First-principles data

[r²SCAN+rVV10] W2Ca2SrBa3O12 (No. 1): ρ = 6.55 g/cc, signed distance to the hull of all other phases (positive above) = 9 meV atom⁻¹, cohesive energy = 6.31 eV per atom
[DFT (PBEsol)] SnCuMg (No. 216), wavelength: 633, thickness: 10: reflectance contrast between polarisations at 633 nm = 0 points, volume-normalized absorption cross-section of a small spherical particle in water, averaged over λ = 400–700 nm = 9.8 μm² per μm³, volume-normalized absorption cross-section of a small spherical particle in water, averaged over λ = 700–1350 nm = 11.4 μm² per μm³, imaginary part of the interband dielectric function averaged over 800–2500 nm = 13.4
[r2SCAN meta-GGA] Ni7Ti6 (No. 166): formation energy = -0.36 eV per atom
[r2SCAN meta-GGA] CrAlMgS4 (No. 62): shear modulus = 39 GPa, Young's modulus E = 98 GPa
[r²SCAN+rVV10] Ga3InHgAs4S (No. 160): compression modulus = 68 GPa
[r2SCAN meta-GGA] Cu4MnTe4 (C2/m), (001) surface: work function Φ = 4.95 eV
[r²SCAN+rVV10] Hg2LaTe (No. 63): ρ = 9.74 g/cc, signed distance to the hull of all other phases (positive above) = -14 meV atom⁻¹, cohesive energy = 3.05 eV per atom, total DOS at the Fermi energy = 0.52 per eV per atom
[r2SCAN meta-GGA] Ir2ScSi2 (No. 139): shear modulus = 102 GPa, Young's modulus E = 261 GPa
[r2SCAN meta-GGA] GaSc4Y5Ge3 (No. 8): volume per atom = 24.2 Å³ per atom
[Boltzmann equation in r²SCAN, with Ta's mass set to 92.9] Ta4Ba3O12 (No. 229), temperature: 300, mass of: Ta, mass: 92.9: mean relative phonon linewidth at 300 K (BTE, r2SCAN, one element's mass changed) = 1.33 %, wave-like tunneling fraction of the lattice thermal conductivity at 300 K from the Boltzmann transport equation in r2SCAN with the mass of one element altered = 5.42 %, four-phonon contribution to the total scattering rate of heat-carrying phonons at 300 K with one element's mass modified (BTE, r2SCAN) = 2.8 %, Λ50 at 300 K (phonon BTE, r2SCAN, mass of one element changed) = 54.8 nm
[AMSET without the carriers' screening of phonons (r²SCAN's bands fitted to HSE06's, with spin-orbit coupling)] Ag2Ga2SeS3 (C2): relative contribution of polar optical phonons to electron scattering in the pure crystal at 600 K = 90 %, AMSET peak σS² along the most favourable axis divided by σS² along the least favourable axis at equal n-type doping and 600 K = 1.1, maximum n-type power factor along the best axis at 600 K (AMSET) = 4.7 μW/(cm K²), σ (AMSET, ne = 10¹⁹ cm⁻³, T = 600 K) = 130 S/cm, μn from AMSET at 600 K and 10¹⁹ electrons/cm³ = 81 cm²/Vs
[r²SCAN+DMFT at 600 K, paramagnetic] Ga2V4O9 (P-3c1), double counting: following, kelvin: 600: largest screened local moment along one axis from paramagnetic DMFT = 1.92 μB, largest equal-time local moment along one axis in DMFT = 2.13 μB
[r²SCAN+rVV10] Bi3Ca5 (No. 193): formation energy = -1.04 eV per atom
[r2SCAN meta-GGA] Ta7B4C4 (No. 71): compression modulus = 321 GPa
[r2SCAN meta-GGA] Mg3SiO5 (No. 186): calculated band gap Eg = 2.51 eV
[r2SCAN meta-GGA] divanadium carbide (V2C) (No. 164), (01-13) surface plane: work function Φ = 4.05 eV
[r2SCAN meta-GGA] Pd13Ge2 (No. 2): ρ = 11.33 g/cc, signed distance to the hull of all other phases (positive above) = 32 meV atom⁻¹, cohesive energy = 4.29 eV per atom, total DOS at the Fermi energy = 0.65 per eV per atom
[G0W0 from r²SCAN] KNOF2 (No. 62): calculated G0W0 direct quasiparticle gap = 7.08 eV
[r2SCAN meta-GGA] ZnAuPt2 (No. 123): ρ = 17.74 g/cc, signed distance to the hull of all other phases (positive above) = 35 meV atom⁻¹, cohesive energy = 4.34 eV per atom, total DOS at the Fermi energy = 0.35 per eV per atom
[r²SCANh] RuCuAg2O4 (No. 10) (remark: the magnetic order is undecided): maximum local moment m_max = 1.16 μB, magnetisation μ0M = 0.00 T, energetic preference for ferromagnetism over the lowest-lying alternative ordering = -64 meV per magnetic atom
[Boltzmann transport with scattering in proportion to the density of states (r²SCAN's bands fitted to HSE06's, with spin-orbit coupling)] ZnCu2SiTe2Se2 (No. 5), temperature: 600, bands: hse06, doping: 19: S (ne = 10¹⁹ cm⁻³, T = 600 K, τ⁻¹ ∝ DOS) = -140 μV/K, p-type Seebeck coefficient S (10¹⁹ cm⁻³, 600 K, DOS-proportional scattering) = 271 μV/K
[r²SCAN+U] KCrF3 (I4/mcm): maximum local moment m_max = 3.10 μB, magnetisation μ0M = 0.00 T, energetic preference for ferromagnetism over the lowest-lying alternative ordering = -4 meV per magnetic atom [experiment: KCrF3 (monoclinic perovskite (I112/m), C2/m): ordered moment 3.34 μB (for Cr, 10 K, neutron powder diffraction)]
[Boltzmann equation in r²SCAN] Mg2Ge2SbP3 (No. 5): proportion of κL due to wave-like phonon tunnelling at 300 K (Boltzmann equation, r2SCAN) = 0.71 %, ratio of κL in the most conductive direction to that in the least conductive at 300 K (Boltzmann transport, r²SCAN) = 1.20, lattice contribution to the thermal conductivity along the least conducting axis at 300 K, calculated by solving the BTE with the r²SCAN functional = 10.55 W m⁻¹ K⁻¹, r2SCAN Boltzmann-equation mean phonon linewidth relative to frequency at 300 K = 0.87 %, isotropic average of the lattice thermal conductivity tensor at 300 K (Boltzmann transport, r2SCAN meta-GGA) = 11.60 W m⁻¹ K⁻¹, mean phonon thermal conductivity κph at 300 K and 20 nm grain size calculated with the r2SCAN functional = 2.59 W m⁻¹ K⁻¹
[r2SCAN meta-GGA] MgPbLi2O4 (No. 119): ρ = 6.18 g/cc, signed distance to the hull of all other phases (positive above) = 13 meV atom⁻¹, cohesive energy = 4.29 eV per atom
[r²SCAN+U with independent particles and r²SCAN+U's gap, at long wavelengths] spinel nickel germanate, gap: own, wavelength: 413, thickness: 200: independent-particle refractive index in the long-wavelength limit = 2.07, long-wavelength birefringence in the independent-particle approximation = 0.007
[r²SCAN, harmonic] InMgY (No. 189): lowest zone-center optical phonon frequency from r2SCAN (imaginary modes shown as negative) = 94 1/cm, maximum Γ-point phonon frequency ω_max (r²SCAN, no non-analytic term correction) = 277 1/cm, lowest cell-doubling phonon frequency (r2SCAN, negative if imaginary) = 46 1/cm, r2SCAN most negative phonon frequency (0 if no imaginary modes) = 0 1/cm, max. phonon freq. (r2SCAN) = 285 1/cm, average phonon frequency ⟨ω⟩ calculated with r2SCAN = 146 1/cm
[r2SCAN meta-GGA] WCu2O5 (No. 12): compression modulus = 65 GPa
[AMSET without the carriers' screening of phonons (r²SCAN's bands fitted to HSE06's, with spin-orbit coupling)] ordered Mg0.5Cd0.5Te (No. 115): relative contribution of polar optical phonons to electron scattering in the pure crystal at 600 K = 97 %, AMSET peak σS² along the most favourable axis divided by σS² along the least favourable axis at equal n-type doping and 600 K = 1.1, maximum n-type power factor along the best axis at 600 K (AMSET) = 4.0 μW/(cm K²), σ (AMSET, ne = 10¹⁹ cm⁻³, T = 600 K) = 135 S/cm, μn from AMSET at 600 K and 10¹⁹ electrons/cm³ = 84 cm²/Vs
[the Bethe-Salpeter equation for an X-ray absorption spectrum (on r²SCAN's bands)] paraelectric SBT (No. 139) (remark: at one of O's 4 sites): X-ray absorption cross section at the first maximum of the oxygen K edge from the Bethe–Salpeter equation = 1.73 Mb
[Boltzmann equation in the hybrid HSE06] La2SrO4 (No. 227): κL,max/κL,min at 300 K (HSE06, BTE) = 1.00, κL along the lowest-κ direction at 300 K (HSE06, BTE) = 7.82 W m⁻¹ K⁻¹, mean relative phonon linewidth at 300 K (HSE06) = 2.9 %, orientationally averaged κph at T = 300 K from the BTE with HSE06 force constants = 7.82 W m⁻¹ K⁻¹
[r²SCAN+U] copper metavanadate (CuV2O6) (No. 2): calculated band gap Eg = 1.96 eV
[r²SCAN, from the optical spectrum] Cu3Ir (No. 221): plasma frequency of the conduction electrons = 5.27 eV